DFT results

compound & symmetry & case & measured & functional & remark & result \\
\hline
ordered GaP$_{0.5}$As$_{0.5}$ & #8 & - & - & DFT-r2SCAN & - & average distance from the Ga site to its 4 nearest neighbors 2.406 Å \\
wurtzite InAs & P63mc & -3% biaxial strain in the (0001) plane & InAs (P63mc): highest zone-centre phonon 217.2 cm⁻¹ (nanostructure, 78 K, Raman scattering) & DFT (LDA) & without LO-TO splitting & top zone-centre optical mode 229 cm^-1 \\